When Al3GaN4 (Pm-3m) (at 9 GPa) is calculated with GW (G0W0@PBE), the calculated direct gap E_g,dir is 3.844 eV. When Al0.75Ga0.25N (alloy, wurtzite, P63mc) is measured, the band gap is 5.25 eV (film, 300 K, deep-UV photoluminescence).
When Ge2SbScTe5 (P3m1) (+3.6% biaxial strain parallel to (0001)) is calculated with PBE0, the calculated direct gap E_g,dir is 1.212 eV.
We ran HSEsol on 2H-copper aluminum dioxide (P6_3/mmc) (under 4 GPa) and found that its calculated direct gap E_g,dir is 3.849 eV.
We ran revPBE+D3(BJ) on In6AlP7 (I-4m2) and found that its calculated direct gap E_g,dir is 1.091 eV.
When wurtz-stannite Li2CdSnS4 (+1.5% biaxial strain parallel to (010)) is calculated with HSE06@PBE, the calculated direct gap E_g,dir is 2.865 eV. When unstrained Li2CdSnS4 (orthorhombic, Pmn21) is measured, the band gap is 3.26 eV.
When ordered Na0.5Li0.5H (P4/mmm) ((001) in-plane biaxial strain of +2%, no out-of-plane cell relaxation) is calculated with HSEsol, the calculated direct gap E_g,dir is 4.810 eV.
We ran GW (G0W0@LDA) on ordered MgS0.5Se0.5 (P-4m2) (+1% biaxial strain parallel to (001)) and found that its calculated direct gap E_g,dir is 4.097 eV.
We ran HSE06@PBE on ordered CdS0.25Se0.5Te0.25 (Pm) (-1% biaxial strain parallel to (001)) and found that its calculated direct gap E_g,dir is 0.990 eV.
We ran hybrid DFT (HSE06) on a sheet of HfZrTe2Se2 (remark: doubtful: the step to a band edge, which was taken from another method's bands, may not hold here) and found that its calculated direct gap E_g,dir is 0.301 eV.
When ZrMoO5 (I4mm) (under 5 GPa) is calculated with DFT-PBEsol, the calculated direct gap E_g,dir is 0.932 eV.
When GeHf2O6 (C222) is calculated with hybrid DFT (HSE06), the calculated direct gap E_g,dir is 6.075 eV.
We ran rSCAN on an atomically thin sheet of SnPtSe4 and found that its calculated direct gap E_g,dir is 1.519 eV.
When rutile TiO2 (P42/mnm) (-1.2% uniaxial strain along [001]) is calculated with HSEsol, the calculated direct gap E_g,dir is 3.295 eV. As measured, unstrained TiO2 (rutile, P42/mnm) has a smallest direct gap of 3.2 eV.
When an atomically thin sheet of ordered GaTe0.5Se0.5 (in-plane uniaxial ε = -1%, ⊥ shortest lattice translation) is calculated with DFT-PBEsol, the calculated direct gap E_g,dir is 1.204 eV.
We ran DFT-PBEsol on RbLaS2 (R-3m) ((0001) in-plane biaxial strain of +2%, no out-of-plane cell relaxation) and found that its calculated direct gap E_g,dir is 2.864 eV.
When Cs2PbSnBr6 (P4/mmm) (+2.4% uniaxial deformation along [100]) is calculated with PBE0, the calculated direct gap E_g,dir is 2.425 eV.
We ran DFT-PBEsol on rock-salt lithium hydride (+2% uniaxial deformation along [111]) and found that its calculated direct gap E_g,dir is 2.769 eV.
We ran PBE0 on ordered MoS0.5SeTe0.5 (P3m1) (under 2 GPa) and found that its calculated direct gap E_g,dir is 2.034 eV.
When B2NP (P3m1) (+0.5% uniaxial deformation along [1-100]) is calculated with B3PW91, the calculated direct gap E_g,dir is 2.357 eV.
When an atomically thin sheet of MgSnS2 (uniaxial ε = +2% along the shortest lattice translation) is calculated with DFT-PBE, the calculated direct gap E_g,dir is 1.754 eV.
We ran DFT-PBE on orthorhombic perovskite yttrium orthoscandate and found that its calculated direct gap E_g,dir is 4.450 eV.
When GeSi2O6 (C2) (+3.6% biaxial strain parallel to (010)) is calculated with DFT-PBEsol, the calculated direct gap E_g,dir is 4.269 eV.
When ordered Ge0.25Si0.75O2 (Pmmm) ((001) in-plane biaxial strain of +2.4%, no out-of-plane cell relaxation) is calculated with DFT-PBEsol, the calculated direct gap E_g,dir is 3.200 eV.
We ran hybrid DFT (HSE06) on SiO2 (silicon(IV) oxide) (P6_522) (+0.75% uniaxial deformation along [0001]) and found that its calculated direct gap E_g,dir is 7.509 eV. Experimentally, unstrained SiO2 (P42/mnm) has an optical gap of 8.75 eV (single crystal, 290 K, optical absorption threshold).
When AgI (silver monoiodide) (Fm-3m) is calculated with GW (G0W0@PBE), the calculated direct gap E_g,dir is 3.754 eV. As measured, AgI (P63mc) has a band gap of 2.8 eV.
When a sheet of Ge4SSeTe2 is calculated with hybrid DFT (HSE06), the calculated direct gap E_g,dir is 1.124 eV.
We ran WC on Ge4ScBi3Te10 (Pm) and found that its calculated direct gap E_g,dir is 0.428 eV.
When a sheet of Bi3Sb3SeS2Te6 (-1.6% biaxial strain in its plane) is calculated with GLLB-SC, the calculated direct gap E_g,dir is 1.663 eV.
We ran HSE06@PBE on CdAlInTe4 (I-4) (under 1 GPa) and found that its calculated direct gap E_g,dir is 1.812 eV.
When Pb3Ge2Te5 (R-3m) is calculated with DFT (LDA), the calculated direct gap E_g,dir is 0.551 eV.
When SnSi5Ge6 (Cm) (+1% uniaxial strain along [010]) is calculated with GLLB-SC, the calculated direct gap E_g,dir is 0.824 eV.
We ran GLLB-SC on ordered Ga0.75Al0.25P (P3m1) (in the Ga3AlAs4 lattice) and found that its calculated direct gap E_g,dir is 1.884 eV.